First-principles data

CaMnF4 in I4/mcm, -1.2% biaxial strain in the (001) plane
functional: DFT (PBE)
highest spin moment of any atom: 4.157 μB
strain energy: 1.681 meV per atom
mean in-plane stress σ<sub>∥</sub> (positive = tensile): -1.702 GPa

LaTiTaO6 in Pna21, -2.25% biaxial strain in the (001) plane
functional: PET-OMAD-S+D3(BJ) (machine-learned potential)
volume per atom: 12.1 Å3/atom

SiSn in I-4m2
functional: r2SCAN meta-GGA
N(E) within ~0.2 eV of E<sub>F</sub>: 0.386 states/eV per atom
average Fermi velocity: 12.67 10⁵ m/s

TiTa<sub>2</sub>NbN<sub>4</sub> in P2/m
functional: DFT-LDA
remark: doubtful: it includes the strain energy of another functional's geometry
enthalpy of formation: -1.57 eV/atom

Ag2NiSn in Pmmn
functional: SevenNet-0 (machine-learned potential)
remark: without LO-TO splitting
highest Γ-point phonon frequency: 178 cm-1

Hf<sub>2</sub>ZrTiO<sub>8</sub> in Pmm2, +3% strain along [100], no Poisson relaxation
functional: DFT (PBE)
avg. NN distance r<sub>NN</sub>: 2.044 angstrom
shortest Hf nearest-neighbour distance: 2.056 angstrom
maximum distance from Hf to its first-shell neighbors: 2.184 angstrom

BaGeF<sub>6</sub> in R-3m, (0001) plane strained biaxially by +0.8%
functional: MACE-MPA-0 (machine-learned potential)
strain energy: 0.558 meV per atom
mean in-plane stress σ<sub>∥</sub> (positive = tensile): 0.741 GPa

SiO2 in P6222, +1.2% biaxial strain in the (0001) plane
functional: DFT-LDA
remark: doubtful
harmonic mean of the directional hole effective masses: 2.961 m_e

Cd<sub>2</sub>STe in P3m1
functional: DFT (PBEsol)
volume per atom: 29.0 Å3/atom

Cs3Rb3O2Br2 in Fmmm, +1.5% biaxial strain in the (001) plane
functional: DFT (PBE)
maximum distance from Br to its first-shell neighbors: 4.132 angstrom
lattice strain Δd/d<sub>0</sub> of the (001) planes: -0.624 %

Au<sub>2</sub>Bi<sub>2</sub>SnSb in Pmm2
functional: DFT (PBEsol)
volume per atom: 26.7 Å3/atom

SnGeSeTe, 2D slab, uniaxial strain of +3% parallel to the shortest primitive vector, no Poisson relaxation
functional: DFT-LDA
remark: doubtful
VBM depth below vacuum: 5.20 eV

Cs<sub>2</sub>SiF<sub>6</sub> in Fm-3m
functional: DFT (PBE)
Poisson's ratio (Voigt–Reuss–Hill average): 0.332
speed of sound (longitudinal, polycrystalline): 2.596 km/s
polycrystalline transverse sound velocity: 1.301 km/s
Debye temperature derived from elastic moduli: 158.3 K

BaCaVO<sub>4</sub> in I4mm, (100) plane strained biaxially by +3%
functional: DFT (PBEsol)
c-axis lattice parameter: 13.08 angstrom
calculated density: 5.042 g/cm3
avg. NN distance r<sub>NN</sub>: 2.095 angstrom
shortest Ca nearest-neighbour distance: 2.450 angstrom
maximum distance from Ca to its first-shell neighbors: 2.921 angstrom
lattice strain Δd/d<sub>0</sub> of the (100) planes: -1.571 %

InSc3N4 in Pmm2, +1% biaxial strain in the (001) plane
functional: DFT (PBE)
volume per atom: 14.0 Å3/atom

W<sub>4</sub>S<sub>5</sub>Se<sub>3</sub> in P3m1, (0001) plane strained biaxially by -1.5%
functional: GFN1-xTB (tight binding)
volume per atom: 17.2 Å3/atom

Ca<sub>6</sub>SnSiN<sub>2</sub> in Fm-3m
functional: MACE-MPA-0 (machine-learned potential)
minimum optical phonon frequency ω<sub>min</sub> at the Γ point (imaginary modes negative): -25.58 cm-1

ScAlO<sub>3</sub> in R32
functional: DFT (PBE)
B<sub>0</sub>: 198 GPa
experiment: ScAlO3 (orthorhombic perovskite, Pnma): bulk modulus = 218 GPa (298 K)

FeSbO<sub>4</sub> in Cmmm
functional: LDA+U
magnetic moment per atom: 0.00 μ_B/atom

L10 PtZn, (001) plane strained biaxially by -3.6%
functional: PW91
N(E) within ~0.2 eV of E<sub>F</sub>: 0.257 states/eV per atom
average Fermi velocity: 10.96 10⁵ m/s

Sc<sub>5</sub>AlN<sub>6</sub> in C2/m, -0.5% [100] uniaxial strain
functional: DFT (PBE)
remark: doubtful: the gap is so narrow that the bands may be inverted
harmonic mean of the directional hole effective masses: 0.340 m_e

Pb<sub>4</sub>SSe<sub>3</sub> in P4/mmm
functional: DFT (PBEsol)
volume per atom: 27.6 Å3/atom

Ta<sub>2</sub>Nb<sub>2</sub>CN<sub>3</sub> in Cm, -1.5% [100] uniaxial strain
functional: PET-MAD-S 1.6 (machine-learned potential)
strain energy: 1.799 meV per atom
uniaxial normal stress (compression negative): -3.624 GPa

CdI2-type MgBr2 in P-3m1, -1% biaxial strain in the (0001) plane
functional: PBE+D3(BJ)
minimum optical phonon frequency ω<sub>min</sub> at the Γ point (imaginary modes negative): 93.53 cm-1
average ε<sub>∞</sub>: 3.457
polarization-averaged long-wavelength refractive index: 1.859

cubic Rb<sub>2</sub>PtI<sub>6</sub>, (001) plane strained biaxially by -3%
functional: DFT (PBEsol)
volume per atom: 37.3 Å3/atom
experiment: unstrained Rb2PtI6 (Fm-3m): volume = 39.20 Å³/atom (diffraction)

Y<sub>3</sub>TaO<sub>7</sub> in Cmcm
functional: r²SCAN0
calculated minimum direct energy gap: 6.188 eV

Pd3NiSi8 in Cmmm
functional: DFT (PBEsol)
N(E) within ~0.4 eV of E<sub>F</sub>: 0.316 states/eV per atom

Ba<sub>2</sub>BiTaO<sub>6</sub> in Fm-3m
functional: MACE-MPA-0 (machine-learned potential)
volume per atom: 16.5 Å3/atom

CuZr in Cm
functional: DFT-LDA
calculated band gap E<sub>g</sub>: 0.00 eV

Ge6SiO8 in P63mc
functional: SevenNet-l3i5 (machine-learned potential)
volume per atom: 17.1 Å3/atom

W<sub>2</sub>MoSi<sub>6</sub> in Fmmm, +0.75% [001] uniaxial strain
functional: MACE-MPA-0 (machine-learned potential)
volume per atom: 13.6 Å3/atom

NaLiTa2O6 in Pmm2
functional: SevenNet-0+D3(BJ) (machine-learned potential)
enthalpy of formation: -2.70 eV/atom